[GGA-PBEsol] Zr3Si5C8 [P3m1]: harmonic mean of the directional hole effective masses = 0.337 mₑ
[MACE-MPA-0 (machine-learned potential)] CuFe3PtNi [Pm]: volume per atom = 12.6 Å3/atom
[vdW-DF3-opt1] nevskite (BiSe) [P-3m1]: volume per atom = 29.3 Å3/atom; vs measured: BiSe (Fm-3m): volume 26.87 Å³/atom (diffraction)
[DFT-LDA] tetragonal SnLi8 [I4/mmm]: density of states within about 0.2 eV of the Fermi energy = 0.365 states/eV per atom
[r²SCAN] tetragonal CaCu2GeSe4 [I-42m]: E_f = -0.73 eV/atom
[r²SCAN+D3(BJ)+SOC] monoclinic S2As2O9 [P21/c], at 1.5 GPa (remark: doubtful: the result may have an error that comes from the set-up or the analysis): electron effective mass m* = 1.75 mₑ
[MACE-MPA-0 (machine-learned potential)] Sc2CuInO5 [P3m1], at 6 GPa: volume per atom = 11.9 Å3/atom
[PET-OMat-S (machine-learned potential)] monoclinic Cu11Ru [C2/m]: G_H = 52.36 GPa, Hill-averaged Young's modulus = 140.8 GPa, Poisson's ratio ν_H in the Hill approximation = 0.345, longitudinal sound speed in the polycrystalline material = 4.904 km/s, polycrystalline transverse sound velocity = 2.387 km/s, θ_D^el = 348.3 K
[GGA-PBEsol] tetragonal Cr2GdGe2 [I4/mmm]: longitudinal sound speed in the polycrystalline material = 4.403 km/s, polycrystalline transverse sound velocity = 2.117 km/s, θ_D^el = 276.1 K
[GGA-PBEsol] orthorhombic Mo2Re2TaTi [Imm2]: volume per atom = 16.3 Å3/atom
[WC] A15 Nb3Sn [Pm-3n]: E_f = -0.22 eV/atom; vs measured: NbSn0.3333 (alloy, Pm-3n): formation enthalpy -21.59 kJ/mol (298 K, Knudsen effusion mass spectrometry at high temperature)
[BEEF-vdW] trigonal Ga2Fe2Te5 [P-3m1] (remark: not the ground state; doubtful: the cell isn't fully relaxed): magnetization M = 0.62 Bohr magnetons per atom